Simulation summary

1. PtBi$_{2}$Se in R$\bar{3}$m, (11$\bar{2}$0) slab, 5.9 Å thick: HSE06 (remark: doubtful: it includes the strain energy of another functional's geometry) surface energy per unit area 0.54 J/m2
2. SrIr$_{4}$Ga$_{2}$Ge$_{4}$ in I$\bar{4}$2m: GGA-PBEsol (remark: doubtful: the gap is so narrow that the bands may be crossed or inverted) calculated VBM–CBM gap 0.11 eV
3. Cu$_{2}$GeS$_{2}$Se in Imm2, (010) slab, 16.8 Å thick: GGA-PBEsol electronic DOS in a window of about ±0.2 eV centered on the Fermi energy 0.051 states/eV per atom
4. Sc$_{5}$Ag$_{4}$In in P4/mmm, (110) slab, 7.2 Å thick: HSE06 (remark: doubtful: it includes the strain energy of another functional's geometry) surface energy per unit area 1.23 J/m2
5. GeSi5 in P-6m2, neutral Si vacancy (site 2 of 5), 48-atom cell: r²SCAN average outward movement of the atoms coordinating the defect site 0.011 Å, maximum host-atom displacement 0.260 Å
6. Hg$_{5}$ZnS$_{6}$ in P3m1, neutral S-site vacancy (VS) (site 6 of 6), 36-atom simulation cell, with respect to the elemental phases: r2SCAN+D3(BJ)-ATM formation energy 1.33 eV
7. Ag4Cu5, (001) film, about 12 Å thick ({531} on the underlying cubic axes), with Al for the outermost Ag: HSE06 electronic DOS in a window of about ±0.2 eV centered on the Fermi energy 0.276 states/eV per atom
8. Mg$_{3}$Rh$_{2}$Cu in P4/mmm, (101) slab, 11.9 Å thick: TASK calculated VBM–CBM gap 0.00 eV
9. orthorhombic antiperovskite Sr$_{3}$SiO: SevenNet-0 (machine-learned potential) cell volume per atom 26.2 A^3/atom; vs experiment: volume 25.54 Å³/atom (diffraction)
10. VCl3 in C2/m: LDA magnetic moment per atom 0.50 μB per atom
11. BaPtPdAl$_{2}$ in Cmme, (110) slab, 8.9 Å thick: HSE06 calculated VBM–CBM gap 0.00 eV
12. AuAl in Pnma, (010) slab, 5.3 Å thick: LDA+SOC calculated VBM–CBM gap 0.00 eV; vs experiment: bulk AuAl (phase not stated): band gap 0 eV (metallic, no gap)
13. Ag4Zn5Al in P4/mmm, (110) surface, 3.9 Å film: r²SCAN (remark: doubtful: the k-mesh, or the interpolation on it, may be too coarse) mean nearest-neighbour distance 2.727 Å, film thickness t from the outermost nuclear positions 2.077 Å, shortest interatomic distance d$_{min}$ 2.677 Å
14. FeNi$_{4}$Zn$_{3}$ in P4/mmm: HSE06 (remark: doubtful: it relaxed to a cell whose proportions differ from the given one's by over 8%) heat of formation -0.26 eV/atom
15. Y2ScAlO6 in R-3, Pb substituting for Sc, 1 in 4: r²SCAN energy of substitution 9.06 eV
16. Ta$_{2}$V$_{2}$CN$_{3}$ in P3m1, neutral C interstitial (C$_{\mathrm{i}}$), 32-atom simulation cell, with respect to the elemental phases: vdW-DF2 (remark: doubtful: it includes the strain energy of another functional's geometry) formation energy 1.98 eV